First-principles data

[DFT-PBE] Zr3TiN2 (Pm): density of electronic states g(E) within roughly 0.4 eV on either side of the Fermi level = 0.536 states/eV per atom
[PET-MAD-S 1.6 (machine-learned potential)] YAlO3 (R-3c), +0.5% biaxial strain in the (0001) plane (remark: without LO-TO splitting): highest phonon wavenumber at q = 0 (without LO–TO splitting) = 765 cm⁻¹
[DFT (LDA)] L21 Ru2FeSn, -2.4% biaxial strain in the (001) plane: magnetic moment per atom = 0.94 μ_B/atom [measured: unstrained Ru2FeSn (Heusler, Fm-3m): saturation moment per atom = 0.825 μB (77 K, in a field of 7 kOe)]
[DFT-r2SCAN] Ti2NbN3 (I4/mmm), +2.25% biaxial strain in the (001) plane: volume = 10.3 Å3/atom
[DFT-PBE] In4BN3As2 (R3m): volume = 18.9 Å3/atom
[AM05] NiCu3 (Cmmm), at 3 GPa: volume = 10.8 Å3/atom
[MACE-MPA-0 (machine-learned potential)] Pb2ZrHfO6 (I4mm): lowest zone-centre optic mode frequency (negative when imaginary) = -65.80 cm⁻¹
[MACE-MPA-0+D3(BJ) (machine-learned potential)] LaScAl2O6 (R3) (remark: without LO-TO splitting): highest phonon wavenumber at q = 0 (without LO–TO splitting) = 739 cm⁻¹
[DFT-PBE] Ta3CoNi2C (Fd-3m): maximum spin magnetic moment on a single atom = 0.000 μ_B
[DFT-PBEsol] Co4PtGe (P-6m2): enthalpy of formation = 0.01 eV atom⁻¹
[DFT (LDA)] Cu3Al3N2F6 (P-4m2) (remark: doubtful: it includes the strain energy of another functional's geometry): enthalpy of formation = -1.89 eV atom⁻¹
[MACE-MPA-0 (machine-learned potential)] alpha-LiBi, +0.8% uniaxial strain along [100]: lowest zone-centre optic mode frequency (negative when imaginary) = 159.1 cm⁻¹
[MACE-MPA-0+D3(BJ) (machine-learned potential)] Mg2Zn5O7 (R3m) (remark: without LO-TO splitting): highest phonon wavenumber at q = 0 (without LO–TO splitting) = 588 cm⁻¹
[vdW-DF] La2CoTiO6 (P4/mmm) (remark: doubtful): maximum spin magnetic moment on a single atom = 0.678 μ_B [measured: La2CoTiO6 (P21/c): ordered moment = 2.88 μB (for Co, 1.5 K, neutron powder diffraction)]
[DFT-PBE] InAlAsSb (R3m): lattice parameter a = 4.396 Å, lattice constant c = 21.41 Å, density = 4.707 g/cm³, average nearest-neighbor distance ⟨dNN⟩ = 2.585 Å, minimum distance from Sb to its nearest neighbors = 2.692 Å, d_max from Sb to its first coordination shell = 2.865 Å
[DFT-PBEsol] rhodochrosite (MnCO3) (R-3c): lattice parameter a = 4.759 Å, lattice constant c = 15.43 Å, density = 3.785 g/cm³, average nearest-neighbor distance ⟨dNN⟩ = 1.469 Å [measured: a = 4.78, c = 15.67 Å (rhodochrosite), density = 3.7 g/cm³ (rhodochrosite, at STP)]